Simulation summary

Crystal & Symmetry & Case & lab value & Theory & Remark & Result \\
\hline
Be3Mg3SeTe5 & P3m1 & - & - & DFT-PBEsol & - & hole effective mass m$_{h}$* harmonically averaged over directions 0.508 mₑ; G$_{Hill}$ 17.47 GPa; E$_{Hill}$ 46.62 GPa; stiffness matrix element C11 73.77 GPa; stiffness matrix element C12 31.13 GPa \\
C$_{4}$Cl$_{4}$S$_{3}$ & #2 & at 1.5 GPa & - & r2SCAN+D3(BJ) & - & hole effective mass m$_{h}$* harmonically averaged over directions 3.285 mₑ \\
Zn6SnSSe6 & R3m & - & - & DFT-PBEsol & - & hole effective mass m$_{h}$* harmonically averaged over directions 0.858 mₑ \\
zinc telluride & #181 & under biaxial strain of -1% in the (10$\bar{1}$0) plane & unstrained ZnTe (F-43m): hole mass 0.6 m_e (300 K) & DFT-r2SCAN & - & hole effective mass m$_{h}$* harmonically averaged over directions 0.194 mₑ; strain-induced change in total energy 1.937 meV atom⁻¹; mean in-plane stress (negative in compression) -1.157 GPa \\
Na$_{2}$SnTe$_{4}$Zn & #82 & - & - & DFT-PBEsol & doubtful: it relaxed to a cell whose proportions differ from the given one's by over 8% & hole effective mass m$_{h}$* harmonically averaged over directions 0.383 mₑ \\
Be$_{3}$HgS$_{3}$Se & #25 & - & - & DFT-PBEsol & - & hole effective mass m$_{h}$* harmonically averaged over directions 0.443 mₑ; G$_{Hill}$ 42.90 GPa; E$_{Hill}$ 109.6 GPa; Hill-averaged Poisson ratio 0.277; polycrystalline P-wave velocity 5.358 km s⁻¹ \\
Na$_{2}$Se$_{4}$SiZn & #82 & - & - & DFT-r2SCAN & - & hole effective mass m$_{h}$* harmonically averaged over directions 0.588 mₑ \\
hexagonal La2O3 & P-3m1 & -2% uniaxial strain along [11-20] & - & WC & - & hole effective mass m$_{h}$* harmonically averaged over directions 1.359 mₑ \\
SiI3At & Pmn21 & - & - & mTASK & - & hole effective mass m$_{h}$* harmonically averaged over directions 1.530 mₑ \\
Ag$_{2}$MgSe$_{4}$Zr & #82 & under biaxial strain of +2.4% in the (001) plane & - & DFT (LDA) & - & hole effective mass m$_{h}$* harmonically averaged over directions 1.014 mₑ \\
FeSi2 & Cmce & +1.5% biaxial strain in the (100) plane & unstrained FeSi2 (Cmce): hole mass 0.9 m_e (multi-band fit to Udono's measured conductivity) & GLLB-SC & - & hole effective mass m$_{h}$* harmonically averaged over directions 0.253 mₑ \\
C$_{4}$H$_{12}$Si & #62 & at 2 GPa & - & DFT (LDA) & - & hole effective mass m$_{h}$* harmonically averaged over directions 1.571 mₑ \\